DFT results

## magnesium beryllium zinc sulfide (MgBeZn₂S₄) (P3m1, trigonal)
SevenNet-0 (machine-learned potential) results
heat of formation: -1.0 eV atom⁻¹

## CuAl₃As₂Te₂ (P4̄m2, tetragonal)
PBEsol results
lowest zone-centre optic mode frequency (negative when imaginary): 49.60 1/cm

## half-Heusler TiPtGe (F4̄3m, cubic), at 15 GPa
HSE06 results
theoretical direct band gap: 2.788 eV

## ZnGa₂SiO₆ (P3̄m1, trigonal)
rVV10 results
lowest zone-centre optic mode frequency (negative when imaginary): 45.17 1/cm

## Al₄GeHfO₁₀ (Amm2, orthorhombic)
LMBJ results
theoretical direct band gap: 6.213 eV

## TeSeO₄ (C222₁, orthorhombic)
r2SCAN results
calculated density: 5.153 g/cc
mean nearest-neighbor separation: 1.785 Å
a: 6.684 Å
cell parameter along the b axis: 6.979 Å
c lattice constant: 7.476 Å
average bond length from Te to its 4 closest atoms: 2.026 Å
observed: TeSeO4 (Cc): density 4.927 g/cm³ (X-ray diffraction)

## gray selenium, [0001] axis strained by +3%, remaining dimensions unchanged
r2SCANh results
theoretical VBM–CBM gap: 1.3 eV
observed: unstrained Se (hexagonal selenium, P3121): band gap 1.8 eV (quoted experimental value)

## niobium molybdenum telluride (NbMoTe₄) (P6̄m2, hexagonal)
rVV10 results
volume per atom: 27 Å³/atom

## tin zinc selenide (SnZnSe₂) (Pmmn, orthorhombic)
rVV10 results
K0: 29 GPa

## La-Ta-Nb-Cu compound LaTaNbCu₂ (I4̄m2, tetragonal)
HSE06 results
heat of formation: 0.3 eV atom⁻¹

## AgCdAsS₄ (I4̄, tetragonal), lattice fixed to that of AgZnAsS₄
PBEsol results
lowest zone-centre optic mode frequency (negative when imaginary): 51.54 1/cm
mean high-frequency relative permittivity: 9.094
long-wavelength index of refraction (isotropic average): 3.016

## Ca-Rh-Hg compound Ca₂Rh₂Hg (Immm, orthorhombic)
LDA results
D(E) averaged from about 0.2 eV below to about 0.2 eV above EF: 0.700 states/eV per atom

## Sr-Ca-Rh-Ga compound SrCaRhGa (R3m, rhombohedral)
PBEsol+DMFT results
largest long-lived d-shell local moment in the paramagnetic state: 0.038 Bohr magnetons
largest instantaneous d-shell magnetic moment: 1.048 Bohr magnetons
quasiparticle mass renormalisation: 1.025

## Fe-Mn-Co-Al compound FeMn₂CoAl₂ (I4/mmm, tetragonal)
r2SCAN+rVV10 results
heat of formation: -0.2 eV atom⁻¹

## Y2HfP3 (P-3m1)
r2SCAN results
volume per atom: 21 Å³/atom

## GaAl₃P₃Sb (Pmm2, orthorhombic), lattice fixed to that of GaAl₃P₃As
HSE06 results
theoretical direct band gap: 1.393 eV